WCrFeAl [F-43m], (110) surface, 4.1 Å film / PBEsol / avg. NN distance rNN 2.415 Å / slab thickness between the outermost nuclei 2.503 Å / shortest interatomic distance 2.357 Å
(100) tetragonal BaPtGa3 surface [I4mm], film thickness 13.4 Å / r2SCAN / surface energy γ 0.87 J m⁻²
orthorhombic MgAg2SiS4 [Fmm2] / BLYP (remark: doubtful) / harmonic mean of the directional hole effective masses 1.105 m_0
triclinic H8CdCuO4Cl4 [P-1], neutral Cd interstitial (Cd_i), 36 atoms per supercell / PBEsol / maximum atomic displacement in the host lattice 3.931 Å
monoclinic Cd2Zn8Se3S5Te2 [C2] / SevenNet-l3i5 (machine-learned potential) / cell volume per atom 24.1 Å3/atom
Cr8Ru [I4/mmm], (110) surface, 18.1 Å film / optB86b-vdW / near-Fermi-level density of states (DOS, window half-width ≈ 0.2 eV) 1.122 states/eV per atom
(001) orthorhombic SrMgSn surface [Pnma], film thickness 13.1 Å / HSE06 (remark: doubtful: it includes the strain energy of another functional's geometry) / surface energy γ 0.72 J m⁻²
3R-niobium diselenide [R3m], Cl atom occupying a Se lattice site (Cl_Se) (site 1 of 2), 1/32 substitution / PET-MAD-S 1.6 (machine-learned potential) (remark: doubtful: it includes the strain energy of another functional's geometry) / substitution energy -0.90 eV
monoclinic TaNbMoP3 [Cm], neutral antisite Ta on the Mo sublattice (Ta_Mo), 36 atoms per supercell / r2SCAN+SOC / near-Fermi-level density of states (DOS, window half-width ≈ 0.4 eV) 0.337 states/eV per atom
rhombohedral TiRu4NiAl2 [R-3m], neutral Ru-site vacancy (V_Ru) (14-fold site), 32 atoms per supercell / PBEsol / near-Fermi-level density of states (DOS, window half-width ≈ 0.4 eV) 0.751 states/eV per atom
La2Ni3Si2 [C2/m] / PBEsol / cell volume per atom 17.3 Å3/atom [experiment: La2Ni3Si2 (P21/c): volume = 18.65 Å³/atom (293 K, diffraction)]
(110) cubic PtPS surface [P2_13], film thickness 8.2 Å / PBEsol / workfunction 5.26 eV
Li4BaBi2 [R-3m], (10-10) surface, 7.0 Å film / PBEsol (remark: doubtful: the cells may differ in a second way, such as a distortion that only some of them made, so their differences needn't come from the stated change) / CBM depth below vacuum 3.00 eV
(110) tetragonal Nb3W4Mo surface [P4mm], film thickness 4.5 Å / HSE06 / workfunction 4.52 eV
tetragonal Ni2AuGa [P4/mmm], neutral antisite Au on the Ni sublattice (Au_Ni), 32-atom supercell, referenced to the pure elements / optB88-vdW (remark: doubtful: it includes the strain energy of another functional's geometry) / formation energy E_f 0.85 eV
ζ′-Au5Sn, Fe atom occupying a Sn lattice site (Fe_Sn), 1/4 substitution / LDA (remark: doubtful: it includes the strain energy of another functional's geometry) / substitution energy 1.40 eV